With PBE0-1/3, we obtain for the neutral point defect V_Na in monoclinic potassium sodium indium bromide (K2NaInBr4) [P2/m] (supercell of 32 atoms) (remark: doubtful: the run may have ended in a false, metastable or unconverged electronic or spin state) a calculated maximum bandgap in the neighbourhood of the Fermi energy of 3.691 eV and a calculated E_LUMO − E_HOMO of 0.000 eV.
Calculations on Ga substituting for Zn in RbZnInAs2 [C2/m] (1 in 6) with DFT (r2SCAN) yield a calculated maximum bandgap in the neighbourhood of the Fermi energy of 0.525 eV and a calculated E_LUMO − E_HOMO of 0.000 eV.
Calculations on triclinic AgNiSO4F [P-1] with DFT (r2SCAN) yield a calculated maximum bandgap in the neighbourhood of the Fermi energy of 2.473 eV and a calculated E_LUMO − E_HOMO of 2.473 eV.
Calculations on monoclinic Na2ZnGeO4 [Pc] with DFT (r2SCAN) yield a calculated maximum bandgap in the neighbourhood of the Fermi energy of 3.309 eV and a calculated E_LUMO − E_HOMO of 3.309 eV.
Calculations on the point defect Cd_Ni in CdI2-type NiO2 (16.7% Cd-doped) with HSE06+D3(BJ) yield a calculated maximum bandgap in the neighbourhood of the Fermi energy of 1.085 eV, a calculated E_LUMO − E_HOMO of 1.085 eV, a cell spin magnetic moment of 2 Bohr magnetons and a largest local magnetic moment (spin contribution) of 0.316 Bohr magnetons.
Calculations on ScTl2BiS4 [P2/m] with optB88-vdW yield a calculated maximum bandgap in the neighbourhood of the Fermi energy of 0.661 eV and a calculated E_LUMO − E_HOMO of 0.661 eV.
Calculations on triclinic indium gallium aluminum antimonide (InGa3Al3Sb7) [P1] with HISS yield a calculated maximum bandgap in the neighbourhood of the Fermi energy of 1.508 eV and a calculated E_LUMO − E_HOMO of 1.508 eV.
With mTASK, we obtain for triclinic ordered Ga0.4Al0.6As0.2Sb0.8 [P1] a calculated maximum bandgap in the neighbourhood of the Fermi energy of 1.353 eV and a calculated E_LUMO − E_HOMO of 1.353 eV.
Calculations on the point defect Al_Hg in a sheet of mercury iodide (HgI2) (substituted fraction x = 1/8) with hybrid DFT (HSE06) yield a calculated maximum bandgap in the neighbourhood of the Fermi energy of 2.214 eV and a calculated E_LUMO − E_HOMO of 0.000 eV.
Calculations on monoclinic zinc molybdenum oxide (Zn3Mo2O9) [P2_1/m] with DD-r2SCANH yield a calculated maximum bandgap in the neighbourhood of the Fermi energy of 6.223 eV and a calculated E_LUMO − E_HOMO of 6.223 eV.
With HISS, we obtain for zinc-blende AlP [F-43m] a calculated maximum bandgap in the neighbourhood of the Fermi energy of 2.627 eV and a calculated E_LUMO − E_HOMO of 2.627 eV. When it is measured, the band gap is 2.45 eV (300 K, indirect).
Calculations on hexagonal sodium oxide (NaO) [P6_3/mmc] with DFT (r2SCAN) yield a calculated maximum bandgap in the neighbourhood of the Fermi energy of 2.447 eV and a calculated E_LUMO − E_HOMO of 2.447 eV.
With DD-r2SCANH, we obtain for the neutral point defect V_O in trigonal SrMnTeO6 [P312] (supercell of 27 atoms) a calculated maximum bandgap in the neighbourhood of the Fermi energy of 2.142 eV, a calculated E_LUMO − E_HOMO of 2.142 eV, a cell spin magnetic moment of 9 Bohr magnetons and a largest local magnetic moment (spin contribution) of 2.964 Bohr magnetons.
With hybrid DFT (HSE06), we obtain for Y2NCl3 [Pbcn] a calculated maximum bandgap in the neighbourhood of the Fermi energy of 4.889 eV and a calculated E_LUMO − E_HOMO of 4.889 eV.
With DFT (r2SCAN), we obtain for the neutral point defect V_Se (site 3 of 4) in monoclinic Cd5ZnSe4Te2 [Cm] (supercell of 36 atoms) a calculated maximum bandgap in the neighbourhood of the Fermi energy of 1.332 eV and a calculated E_LUMO − E_HOMO of 1.332 eV.
Calculations on CaBiO3 [R3] with AM05 yield a calculated maximum bandgap in the neighbourhood of the Fermi energy of 1.921 eV and a calculated E_LUMO − E_HOMO of 1.921 eV.
With r2SCAN+D3(BJ)-ATM, we obtain for the point defect H_O (4-fold site) in orthorhombic LaYO3 [Pnma] (substituted fraction x = 1/24) a calculated maximum bandgap in the neighbourhood of the Fermi energy of 3.631 eV and a calculated E_LUMO − E_HOMO of 0.875 eV.
Calculations on the point defect Mn_In in chalcopyrite CuInTe2 (25% Mn-doped) with hybrid DFT (HSE06) (remark: doubtful: the moment doesn't fit the electron count, so bands are partly filled on this k-mesh) yield a calculated maximum bandgap in the neighbourhood of the Fermi energy of 0.801 eV, a calculated E_LUMO − E_HOMO of 0.000 eV, a cell spin magnetic moment of 4.25 Bohr magnetons and a largest local magnetic moment (spin contribution) of 4.441 Bohr magnetons. In the lab, undoped CuInTe2 (I-42d) shows a band gap of 1.06 eV.
With hybrid DFT (HSE06), we obtain for vanadium substituting for Al in Rh2O3(II)-type Al2O3 (12.5% V-doped) a calculated maximum bandgap in the neighbourhood of the Fermi energy of 3.333 eV, a calculated E_LUMO − E_HOMO of 3.333 eV and a cell spin magnetic moment of 2 Bohr magnetons. As measured, undoped Al2O3 (phase not stated) has a band gap of 8.8 eV.
Calculations on the neutral point defect V_Cr in triclinic manganese chromium sulfide (MnCr2S4) [P-1] (supercell of 28 atoms) with hybrid DFT (HSE06) (remark: doubtful: the moment doesn't fit the electron count, so bands are partly filled on this k-mesh) yield a calculated maximum bandgap in the neighbourhood of the Fermi energy of 0.770 eV, a calculated E_LUMO − E_HOMO of 0.000 eV, a cell spin magnetic moment of 2.25 Bohr magnetons and a largest local magnetic moment (spin contribution) of 4.132 Bohr magnetons.
Calculations on the point defect H_O (site 2 of 3) in orthorhombic Ba2SiO4 (substituted fraction x = 1/16) with HISS yield a calculated maximum bandgap in the neighbourhood of the Fermi energy of 5.225 eV, a calculated E_LUMO − E_HOMO of 0.427 eV, a cell spin magnetic moment of 1 Bohr magnetons and a largest local magnetic moment (spin contribution) of 0.059 Bohr magnetons.
Calculations on monoclinic ordered Ga0.8Al0.2P0.6Sb0.4 [Cm] with DFT (r2SCAN) yield a calculated maximum bandgap in the neighbourhood of the Fermi energy of 0.844 eV and a calculated E_LUMO − E_HOMO of 0.844 eV.
Calculations on chalcopyrite CuGaSe2 [I-42d] with DD-r2SCANH yield a calculated maximum bandgap in the neighbourhood of the Fermi energy of 1.258 eV and a calculated E_LUMO − E_HOMO of 1.258 eV. Experiment gives CuGaSe2 (I-42d) a band gap of 1.68 eV (bulk).
Calculations on W substituting for Si (site 2 of 3) in open-framework Si (Si24) [Cmcm] (1 in 36) with DFT (r2SCAN) yield a calculated maximum bandgap in the neighbourhood of the Fermi energy of 0.573 eV and a calculated E_LUMO − E_HOMO of 0.573 eV. Measurements on undoped Si (Si24, orthorhombic, Cmcm) find a band gap of 1.3 eV (direct, approximate value).